Simulation summary

1. ZrPtSi (zirconium platinum silicide) (Pnma, No. 62): PBEsol cell volume per atom 16.1 Å3/atom; vs expt.: volume = 16.17 Å³/atom (295 K, diffraction)
2. SiO2 (I41/amd, No. 141), ε_biax = +1.5% in the (100) plane: revPBE cell volume per atom 9.1 Å3/atom; vs expt.: unstrained SiO2 (P3221): volume = 12.55 Å³/atom (diffraction)
3. LaBiAl2O6 (lanthanum bismuth aluminum oxide) (I-42m, No. 121), ε_biax = -1.5% in the (001) plane: CHGNet 0.3.0 (machine-learned potential) cell volume per atom 10.9 Å3/atom
4. hexagonal diamond Si, ε_biax = +1.2% in the (0001) plane: PBEsol cell volume per atom 20.4 Å3/atom; vs expt.: unstrained Si (Fd-3m): volume = 20.02 Å³/atom (300 K, diffraction)
5. ZrWN2 (R-3m): PBEsol cell volume per atom 10.9 Å3/atom
6. rutile TiO2 (P42/mnm), +2% uniaxial strain along [001]: Buckingham (force field) cell volume per atom 10.2 Å3/atom; vs expt.: unstrained TiO2 (P42/mnm): volume = 10.41 Å³/atom (diffraction)
7. Hf2Zr3Se10 (hafnium zirconium selenide) (C2/m, No. 12), uniaxial strain ε = +0.75% along [010]: PBE cell volume per atom 22.3 Å3/atom
8. rock-salt PbSe (Fm-3m): PBE cell volume per atom 30.0 Å3/atom; vs expt.: volume = 28.67 Å³/atom (298 K, diffraction)